ordered Sr2InAu3Sn1.5Ge2.5 in Fmm2, orthorhombic by HISS → V/N 23.2 Å³ per atom
MgCo2In in P4/mmm, tetragonal by MACE-MPA-0 (machine-learned potential) → bulk modulus B 104 GPa
BaPd2S4 in P21/m, monoclinic, -1.6% (001) biaxial strain by PBE0-1/3 → computed E_g 3.01 eV
RuCo3Pt2Ni2 in P-4m2, tetragonal, at p = 4 GPa by r²SCAN → magnetic moment 1.27 μ_B/atom
Ti3Cu4 in I4/mmm, tetragonal, -2.4% (001) biaxial strain by PBEsol+SOC → DOS near E_F (about ±0.2 eV) 0.527 states/eV per atom, maximum site-projected spin moment 0.308 Bohr magnetons, maximum absolute m_orb over all atomic sites 0.003 Bohr magnetons; vs experiment: unstrained Ti3Cu4 (I4/mmm): ordered moment = 0.17 μB (single crystal, for Ti, 5 K, single-crystal neutron diffraction)
ScRuZn5 in P4/mmm, tetragonal by PBEsol → DOS near E_F (about ±0.2 eV) 0.599 states/eV per atom, G_VRH 27.32 GPa, E_VRH 74.88 GPa, elastic modulus C11 163.0 GPa, elastic modulus C12 34.62 GPa, elastic modulus C13 88.98 GPa
SiH4 in I-43m, -2.4% biaxial strain in the (111) plane by LDA → V/N 10.2 Å³ per atom
LiAlSe2 in I-42d, tetragonal by SevenNet-0 (machine-learned potential) → elastic modulus C44 27.21 GPa, ν (Hill average) 0.276, polycrystalline P-wave velocity 4.240 km/s, v_t (polycrystal) 2.358 km/s, Debye temperature (elastic) 271.1 K
Co6NiTi2Si2 in P3m1, trigonal by mBEEF (remark: doubtful: it includes the strain energy of another functional's geometry) → E_f -0.26 eV atom⁻¹
PdAuAl2 in P-3m1, on the lattice of PdAuIn2 by HSE06 → computed E_g 0.00 eV
MnI3 in P63/mcm, hexagonal, up-up-down-down spin configuration by rev-vdW-DF2 → maximum site-projected spin moment 3.639 Bohr magnetons, energy relative to the solution from a ferromagnetic initial guess 24.06 meV per Mn atom, DOS near E_F (about ±0.4 eV) 0.713 states/eV per atom
HTT La2NiO4, +2% (001) biaxial strain by r²SCAN → magnetic moment 0.29 μ_B/atom